First-principles data

| compound | space group | case | experiment | method | remark | result |
|---|---|---|---|---|---|---|
| chalcopyrite zinc silicon arsenide | - | n-type carriers | - | HSE06 with spin–orbit coupling | - | 900 K Seebeck coefficient when doped to 1e+18 carriers per cubic centimeter -659 μV/K; 900 K Seebeck coefficient when doped to 1e+19 carriers per cubic centimeter -461 μV/K; 900 K Seebeck coefficient when doped to 1e+20 carriers per cubic centimeter -272 μV/K; 900 K Seebeck coefficient when doped to 1e+21 carriers per cubic centimeter -126 μV/K |
| Sr<sub>2</sub>CaF<sub>6</sub> (strontium calcium fluoride) | Immm | evaluated at temperature T = 300 K | - | r²SCAN | - | phononic part of the thermal conductivity 5.3 W m⁻¹ K⁻¹; lattice thermal conductivity without isotope scattering 5.3 W m⁻¹ K⁻¹; lattice contribution to the thermal conductivity with 100 nm grains 3.9 W m⁻¹ K⁻¹; lattice thermal diffusivity 2.2 mm²/s; volumetric heat capacity at constant volume 2.44 MJ/(m³ K); heat-capacity-weighted anharmonic linewidth (% of frequency) 2.9 |
| Rb<sub>2</sub>Ni<sub>3</sub>S<sub>4</sub> (rubidium nickel sulfide) | Fmmm | evaluated at temperature T = 300 K | - | r²SCAN | - | median phonon mean free path for heat conduction 12 nm; median phonon group velocity (heat-carrying modes) 2.0 km/s; median τ<sub>ph</sub> (heat carriers) 7.0 ps |
| intermetallic ZrAgSn<sub>2</sub> | P4/nmm | - | - | r²SCAN | - | Eliashberg coupling constant λ 0.44; relative contribution of the three lowest phonon branches to λ 15 %; superconducting transition temperature 0.51 K; superconducting critical temperature T<sub>c</sub> (anisotropic calculation) 0.62 K; T<sub>c</sub>^McMillan 0.59 K; Tc (Allen-Dynes) 0.60 K |
| NaInSe<sub>2</sub> (sodium indium selenide) | R-3m | holes in the valence band | - | r²SCAN with spin–orbit coupling | - | 300 K Seebeck coefficient when doped to 1e+18 carriers per cubic centimeter 674 μV/K; 300 K Seebeck coefficient when doped to 1e+19 carriers per cubic centimeter 476 μV/K; 300 K Seebeck coefficient when doped to 1e+20 carriers per cubic centimeter 283 μV/K; 300 K Seebeck coefficient when doped to 1e+21 carriers per cubic centimeter 102 μV/K |
| Cu<sub>2</sub>YLaO<sub>2</sub>S<sub>2</sub> | P4mm | holes in the valence band | - | r²SCAN with spin–orbit coupling | - | 300 K Seebeck coefficient when doped to 1e+18 carriers per cubic centimeter 612 μV/K; 300 K Seebeck coefficient when doped to 1e+19 carriers per cubic centimeter 414 μV/K; 300 K Seebeck coefficient when doped to 1e+20 carriers per cubic centimeter 224 μV/K; 300 K Seebeck coefficient when doped to 1e+21 carriers per cubic centimeter 76 μV/K |
| Sb<sub>2</sub>Te<sub>2</sub>Se | R3m | - | Sb2Te2Se (R-3m): volume = 30.32 Å³/atom (302 K, diffraction) | r²SCAN+rVV10 | - | average volume per atom 30.8 A^3/atom |
| KCuCO<sub>3</sub>F | Pmc2<sub>1</sub> | - | - | r²SCAN and HSE06 | - | largest thickness-shear coupling k² 6.7 %; maximum effective transverse piezoelectric coefficient e<sub>31</sub>,f 0.49 C m⁻²; maximum thin-film energy harvesting figure of merit 4.5 GPa |
| C<sub>14</sub>H<sub>8</sub>Ag<sub>2</sub>N<sub>8</sub> | P-1 | - | volume = 11.72 Å³/atom (293 K, diffraction) | r²SCAN+rVV10 | - | average volume per atom 10.8 A^3/atom |
| matlockite-type barium fluorobromide | - | - | - | r²SCAN+rVV10 | - | ΔH<sub>f</sub> -3.48 eV per atom |
| inverse perovskite InSc<sub>3</sub>N | - | evaluated at temperature T = 600 K | - | r²SCAN | - | frequency ω at which the normalized cumulative κ<sub>L</sub> reaches 50% 96 1/cm; frequency ω at which the normalized cumulative κ<sub>L</sub> reaches 90% 212 1/cm |
| InBa<sub>2</sub>O<sub>3</sub>Br | P4/nmm | evaluated at temperature T = 300 K | - | r²SCAN | - | phonon thermal conductivity along the a axis 2.5 W m⁻¹ K⁻¹; κ<sub>ph</sub> ∥ b 2.5 W m⁻¹ K⁻¹; κ<sub>ph</sub> ∥ c 0.76 W m⁻¹ K⁻¹ |
| Mn<sub>2</sub>Sr<sub>2</sub>O<sub>4</sub>Se | Pnma | evaluated at temperature T = 600 K | - | r²SCAN | - | phononic part of the thermal conductivity 1.7 W m⁻¹ K⁻¹; lattice thermal conductivity without isotope scattering 1.8 W m⁻¹ K⁻¹; lattice contribution to the thermal conductivity with 100 nm grains 1.5 W m⁻¹ K⁻¹; lattice thermal diffusivity 0.76 mm²/s; volumetric heat capacity at constant volume 2.30 MJ/(m³ K); heat-capacity-weighted anharmonic linewidth (% of frequency) 3.7 |
| M′-samarium tantalate | - | holes in the valence band | - | r²SCAN with spin–orbit coupling | - | 900 K Seebeck coefficient when doped to 1e+18 carriers per cubic centimeter 800 μV/K; 900 K Seebeck coefficient when doped to 1e+19 carriers per cubic centimeter 602 μV/K; 900 K Seebeck coefficient when doped to 1e+20 carriers per cubic centimeter 406 μV/K; 900 K Seebeck coefficient when doped to 1e+21 carriers per cubic centimeter 225 μV/K |
| monoclinic SiP2O7 | P21/c | electrons | - | HSE06 with spin–orbit coupling | - | 600 K Seebeck coefficient when doped to 1e+18 carriers per cubic centimeter -498 μV/K; 600 K Seebeck coefficient when doped to 1e+19 carriers per cubic centimeter -302 μV/K; 600 K Seebeck coefficient when doped to 1e+20 carriers per cubic centimeter -124 μV/K |
| ordered In<sub>0.75</sub>Ga<sub>0.25</sub>P | P-43m | - | - | r²SCAN | signs depend on the cell's orientation | piezoelectric stress coefficient e<sub>14</sub> -0.04 C m⁻² |